formula, space group, method, result, lab value
LiPbF3, R-3, HSE, computed bandgap 4.7 eV, -
Gd₄Mg₃Au₉, No. 221, GGA-PBE, computed bandgap 0.0 eV, -
PdCrCl₆, No. 12, "PBEsol+DMFT at 600 K, paramagnetic", "largest long-lived local moment of the paramagnet along a single axis from dynamical mean-field theory 3.1 Bohr magnetons; Eg (DMFT, paramagnetic) 0.5 eV", -
Tl₂PdBr₅Cl, No. 8, r²SCAN+rVV10, crystal density 6.15 g/cc; energy relative to the most stable decomposition products 1 meV/atom; crystal binding energy relative to isolated atoms 2.67 eV/atom, -
PbPtSe, No. 29, r²SCAN+rVV10, ΔEf -0.4 eV/atom, -
Ca₂PaSi₆, No. 164, isotropic Eliashberg theory in PBEsol, superconducting Tc within the isotropic approximation to Eliashberg theory 0.0 K, -
Ti₃RuH₈, No. 221, r²SCAN, volume 7 Å3/atom, -
copper chromium diselenide, No. 160, GGA-PBE, largest atom-resolved magnetic moment 2.83 Bohr magnetons; net magnetization 0.00 T; energy of the lowest non-ferromagnetic order relative to the ferromagnetic state -1 meV per magnetic atom, -
CeNiF₆, No. 148, r²SCAN+U, volume 15 Å3/atom, -
BaSn₃S₄, No. 6, r²SCAN+rVV10, volume 26 Å3/atom, -
CsV2O5, Ama2, r²SCAN+U, volume 18 Å3/atom, CsV2O5 (P21/c): volume = 16.89 Å³/atom (diffraction)
Cd₃Te₄, No. 166, r²SCAN+rVV10, crystal density 5.81 g/cc; energy relative to the most stable decomposition products 185 meV/atom; crystal binding energy relative to isolated atoms 2.26 eV/atom; total DOS at the Fermi energy 0.29 per eV per atom, -
Ca₂CrWO₆, No. 12, r²SCAN, volume 11 Å3/atom, -
La2Ce2Al3O10, I4/mmm, GGA-PBE, crystal density 6.67 g/cc; energy relative to the most stable decomposition products 50 meV/atom; crystal binding energy relative to isolated atoms 6.61 eV/atom; total DOS at the Fermi energy 0.69 per eV per atom, -
NbFe2Al7, Amm2, GGA-PBEsol, volume 14 Å3/atom, -
PbHgF₄, No. 141, r²SCAN, high-frequency relative permittivity 3.40, -